Calculated properties

Task: estimate the DFT-r2SCAN result for monoclinic lead titanium tin oxide (Pb₃Ti₂SnO₉) in #6 (+0.75% biaxial strain in the (001) plane).
Answer: calculated bandgap energy 2.55 eV

Q: What does DFT (LDA) give for cubic hafnium cobalt iridium antimonide (Hf₄CoIr₃Sb₄) in #215 (remark: without LO-TO splitting)?
A: The highest phonon wavenumber at q = 0 (without LO–TO splitting) is 237 cm^-1.

Task: estimate the rev-vdW-DF2 result for trigonal Sn₂Si₄C₃Ge₃ in #156.
Answer: heat of formation 0.42 eV per atom

Task: estimate the DFT-PBEsol result for orthorhombic indium aluminum phosphide (InAl₂P₃) in #44.
Answer: lattice parameter along the a axis 3.958 Å, cell length b 11.87 Å, c-axis lattice parameter 5.602 Å, mass density 3.302 g cm⁻³ and average nearest-neighbor distance 2.390 Å

Task: estimate the DFT-PBEsol result for orthorhombic barium lead zirconium oxide (BaPbZr₂O₆) in #63.
Answer: calculated minimum direct band gap 3.143 eV

Q: What does DFT (LDA) give for orthorhombic ordered Sn₀.₂₅Si₀.₇₅C in #38 (-1.6% uniaxial strain along [100])?
A: The hole conductivity effective mass (directional harmonic mean) is 0.475 m_0.

Task: estimate the DFT-PBEsol result for tetragonal strontium zirconium titanium oxide (Sr₂ZrTiO₆) in #123.
Answer: calculated bandgap energy 1.77 eV

Task: estimate the DFT-PBE result for hexagonal zirconium iron germanide (Zr₂Fe₃Ge) in #194 (spins alternating (0001) planes).
Answer: mass density 7.901 g cm⁻³ and average nearest-neighbor distance 2.600 Å

Task: estimate the PET-OMat-S (machine-learned potential) result for rhombohedral AlInPAs in #160.
Answer: heat of formation -0.35 eV per atom

Q: What does DFT-PBE give for alpha-Sn?
A: The bulk elastic modulus is 37 GPa.
Experiment gives it a bulk modulus of 42.5 GPa (semiconducting form).

Q: What does revPBE give for tetragonal LaOI in #129?
A: The hole conductivity effective mass (directional harmonic mean) is 0.685 m_0.

Task: estimate the DFT-PBE result for a 2D slab of ScSnSbTe₄.
Answer: CBM effective mass 0.19 m_0

Q: What does DFT (LDA) give for fcc Ni?
A: The total magnetic moment per atom is 0.57 Bohr magnetons per atom.
Measurements on Ni (Fm-3m) find a saturation moment per atom of 0.61 μB (fcc).

Task: estimate the PBE0@PBE result for hexagonal MoSSe in #187.
Answer: calculated bandgap energy 1.82 eV
Experimentally, MoSSe (P3m1) has an optical gap of 1.68 eV (film, 1 layer, photoluminescence).

Q: What does DFT-PBEsol give for monoclinic ordered Hf₀.₅Zr₀.₅O₂ in #4 (+2.4% biaxial strain in the (001) plane, other dimensions held) (remark: doubtful)?
A: The strain energy is 19.76 meV/atom.

Task: estimate the PET-OMat-S (machine-learned potential) result for tetragonal lithium gold antimonide (LiAu₂Sb₂) in #139 (at 2 GPa).
Answer: atomic volume 24.1 Å3/atom